How well do first-principles methods describe BaAg2As2 (I4/mmm)?

### Volume
| source | value | notes |
|---|---|---|
| optB88-vdW | 23.88 Å³/atom | calculated |
| WC | 22.99 Å³/atom | calculated |
| MS-B86bl | 23.43 Å³/atom | calculated |
| LDA | 21.99 Å³/atom | calculated |
| r2SCAN+SOC | 23.53 Å³/atom | calculated |
| MACE-MPA-0 (machine-learned potential) | 24 Å³/atom | calculated |
| PBEsol+D3(BJ) | 21.64 Å³/atom | calculated |
| PBEsol | 22.56 Å³/atom | calculated |
| HSE06 | 23.59 Å³/atom | calculated |
| SevenNet-l3i5 (machine-learned potential) | 24.27 Å³/atom | calculated |
| PET-OMAD-S (machine-learned potential) | 22.66 Å³/atom | calculated |
| PBE | 23.98 Å³/atom | calculated |
| HSEsol | 22.62 Å³/atom | calculated |
| r2SCAN | 23.54 Å³/atom | calculated |
| expt. | 23.02 Å³/atom | 295 K, diffraction |

### Lattice constant a
| source | value | notes |
|---|---|---|
| r2SCAN | 4.571 Å | calculated |
| PBEsol | 4.487 Å | calculated |
| PBE | 4.586 Å | calculated |
| expt. | 4.603 Å | single crystal, 295 K, single-crystal and powder X-ray diffraction |

### Lattice constant c
| source | value | notes |
|---|---|---|
| PBEsol | 11.24 Å | calculated |
| r2SCAN | 11.26 Å | calculated |
| PBE | 11.42 Å | calculated |
| expt. | 10.867 Å | 295 K, diffraction |